DFT results

We ran DFT (PBE) on GaP (gallium(III) phosphide) (P63/mmc, No. 194) and found that its formation energy is 0.02 eV atom⁻¹. As measured, GaP (F-43m) has a formation enthalpy of -103 kJ/mol, or -0.535 eV per atom (from red phosphorus, at 298 K, by solution calorimetry in liquid tin).